At the PBE level, IrMoO5 [Amm2] shows a density of states within about 0.2 eV of the Fermi level of 0.278 states/eV per atom, a shear modulus (Hill average) of 80.53 GPa and a Young's modulus (Hill average) of 212.7 GPa.

At the PBE0@PBE level, a 2D slab of CdSbSe₃ shows an electron affinity of 4.07 eV.

At the PBEsol level, the TaTiCN (112̄0) surface [R3m] (4.6 Å thin film) shows a surface energy of 3.40 J/m².

According to HSE06@PBE, the AlGa₂PAs₂ (112̄0) surface [P3m1] (10.0 Å thin film) has an ionization potential of 5.60 eV.

At the PBE level, the NaS₂ (110) surface [I4̄2d] (6.9 Å thin film) shows an ionization potential of 5.34 eV.

At the PBE+D3(BJ) level, a 2D slab of Sb₂Te₃ [R3̄m] (3L) shows an ionization potential of 4.56 eV.

At the PET-OMat-S (machine-learned potential) level, the neutral antimony self-interstitial in Al₄Sb₃P [P4̄2m] (in-plane strain: -1% biaxial, plane: (001), cell size: 32 atoms, μi = μi(pure element)) shows a formation energy of 3.00 eV.

At the PBEsol level, Ti2Mo5 [C2/m] shows a density of states within about 0.2 eV of the Fermi level of 0.835 states/eV per atom.

According to PBE, Nb₃TaAs₄O₂₀ [Pm] (remark: doubtful) has a mean electron effective mass of 0.86 electron masses.

At the PBE level, Al₅In₂PAs₆ [Cm] shows a mean distance from In to its 4 nearest neighbours of 2.640 Å.

At the r2SCAN+rVV10 level, CdZnBe₁₀O₁₂ [P1] shows a mean electron effective mass of 0.60 electron masses.

According to PBE, the (001) surface of CoNiGeSi [P21] (13.8 Å film) has a work function of 4.48 eV.

At the PBE+D3(BJ) level, a neutral S-on-W antisite (next to 3 S and 3 Se) in W2Mo2SSe7 [P3m1] (36-atom cell, from the pure elements) shows a formation energy of 4.65 eV.

According to PET-MAD-S 1.6 (machine-learned potential), Ti₂ZrHfS₈ [P1] has a volume of 18.7 Å³ per atom.

Measurements on CuTi (P4/nmm) find a formation enthalpy of -19.2 kJ/mol (powder, high-temperature calorimetry). According to LDA, B11 CuTi has a formation energy of -0.14 eV per atom.

At the PBEsol level, Pb₂SeTe [P4/mmm] shows a volume of 31.0 Å³ per atom.